First-principles data

Experiment gives Mg2Ge (Fm-3m) a band gap of 0.54 eV (polycrystal). We ran evGW0 on cubic magnesium germanide (with r2SCAN cell and atomic positions) and found that its calculated E$_{g}$ is 0.8 eV.